{"compound": "W3MoSe4Te4", "space_group": "Pmm2", "system": "uniaxial strain ε = +1% along [001]", "method": "PBEsol", "calculated band gap [eV]": 0.7}
{"compound": "GeSc2Se2Te2", "system": "isolated sheet, under an in-plane biaxial strain of +1%", "method": "rev-vdW-DF2", "calculated band gap [eV]": 0.0}
{"compound": "Fe2Co3Pt3", "space_group": "P-4m2", "system": "-2.4% uniaxial strain along [001]", "method": "PBE", "lattice constant a [Å]": 3.777, "lattice constant c [Å]": 7.308, "density [g/cm³]": 13.91, "mean distance to the nearest neighbour [Å]": 2.596, "shortest distance from Co to its first shell of neighbours [Å]": 2.570, "longest distance from Co to its first shell of neighbours [Å]": 2.683}
{"compound": "Sr3Ge2As4", "space_group": "P21/c", "method": "PET-MAD-S 1.6 (machine-learned potential)", "volume [Å³/atom]": 28, "experiment": "volume = 27.21 Å³/atom (diffraction)"}
{"compound": "Sc5In2N7", "space_group": "C2/m", "method": "MACE-MPA-0 (machine-learned potential)", "remark": "without LO-TO splitting", "top optical phonon [cm-1]": 602}
{"compound": "TiMoNb3Ru5", "space_group": "Pm", "method": "PBEsol", "density of states within about 0.2 eV of the Fermi level [states/eV per atom]": 0.696}
{"compound": "Mo3Ag", "space_group": "Pm-3n", "method": "PET-OMAD-S (machine-learned potential)", "bulk modulus [GPa]": 238}
{"compound": "barium monogermanide", "space_group": "Cmcm", "method": "PET-OMat-S (machine-learned potential)", "energy of formation [eV/atom]": -0.6}
{"compound": "HfSe2", "space_group": "P21/c", "system": "-1% biaxial strain in the (100) plane", "method": "r2SCAN", "calculated band gap [eV]": 0.9, "experiment": "unstrained HfSe2 (P-3m1): band gap = 1.24 eV (300 K, transmittance and thermoreflectance)"}
{"compound": "Hf5TiN6", "space_group": "P4/mmm", "system": "uniaxial strain ε = +1% along [100]", "method": "PBEsol", "volume [Å³/atom]": 11}
{"compound": "K2PbGeO4", "space_group": "C2", "method": "SevenNet-0+D3(BJ) (machine-learned potential)", "energy of formation [eV/atom]": -1.7}
{"compound": "Li2AlPTe", "space_group": "P4/mmm", "method": "PET-OMat-S (machine-learned potential)", "bulk modulus [GPa]": 42}
{"compound": "cubic PbVO3", "system": "P = 12 GPa", "method": "PBE+U", "remark": "doubtful", "net moment [μB/atom]": 0.2}
{"compound": "TiSnS2Se2", "system": "isolated sheet, under an in-plane biaxial strain of -1%", "method": "SevenNet-l3i5 (machine-learned potential)", "energy relative to the unstrained cell [meV/atom]": 1.745, "mean in-plane stress, positive in tension [N/m]": -0.735}
{"compound": "BaSrHf2O6", "space_group": "Imm2", "system": "at 5 GPa", "method": "HSE06+D3(BJ)-ATM", "calculated band gap [eV]": 5.6}
{"compound": "GeBi2S2Te2", "space_group": "Imm2", "method": "PET-OMat-S (machine-learned potential)", "remark": "without LO-TO splitting", "top optical phonon [cm-1]": 296}
{"compound": "MoW5", "space_group": "Cmmm", "method": "PBE", "calculated band gap [eV]": 0.0}
{"compound": "CoNi3GeSi3", "space_group": "Pm", "system": "+1% biaxial strain in the (010) plane", "method": "WC", "calculated band gap [eV]": 0.0}
{"compound": "ZrHfMo4N6", "space_group": "P-3m1", "method": "LAK", "density of states within about 0.4 eV of the Fermi level [states/eV per atom]": 0.328}
{"compound": "In2Ga2Se3Te", "space_group": "P3m1", "method": "HSE06", "calculated band gap [eV]": 0.6}
{"compound": "Na2CdPbO4", "space_group": "I-4m2", "system": "at 3 GPa", "method": "PBEsol", "bulk modulus [GPa]": 100}
{"compound": "BaCaHf2O6", "space_group": "Amm2", "method": "HSE03", "calculated band gap [eV]": 5.0}
{"compound": "Ga3PAsSb", "space_group": "Imm2", "system": "uniaxial strain ε = +1.2% along [001]", "method": "GLLB-SC", "hole mass (harmonic mean over directions) [m_e]": 0.106}
{"compound": "Hg2SSe", "space_group": "P3m1", "method": "SevenNet-0 (machine-learned potential)", "elastic constant C44 [GPa]": 8.94}
{"compound": "CdNi3O4", "space_group": "P1", "method": "PBE+U", "energy of formation [eV/atom]": -0.9}
{"compound": "zinc silicon nitride", "space_group": "R3m", "method": "PET-OMAD-S (machine-learned potential)", "bulk modulus [GPa]": 182}
{"compound": "TiSiC2", "space_group": "P3m1", "method": "PBEsol", "bulk modulus [GPa]": 190}
{"compound": "Sn2GePb5", "space_group": "Pmm2", "method": "PBE", "volume [Å³/atom]": 40}
{"compound": "WMoN2", "space_group": "P63/mmc", "system": "(0001) biaxial strain, ε∥ = +3%, ε⊥ = 0", "method": "r2SCAN", "remark": "doubtful", "energy relative to the unstrained cell [meV/atom]": 45.85}
{"compound": "manganese sulfide", "space_group": "P63/mmc", "system": "uniaxial strain ε = -0.8% along [11-20]", "method": "HSE03", "net moment [μB/atom]": 0.0}
{"compound": "TaNb5P6", "space_group": "P-6", "method": "PBEsol", "energy of formation [eV/atom]": -0.5}
{"compound": "MoSnS4", "system": "sheet, on the lattice of VSnS4", "method": "HSE03", "remark": "doubtful: this k-mesh is coarse for a metal", "work function [eV]": 5.9}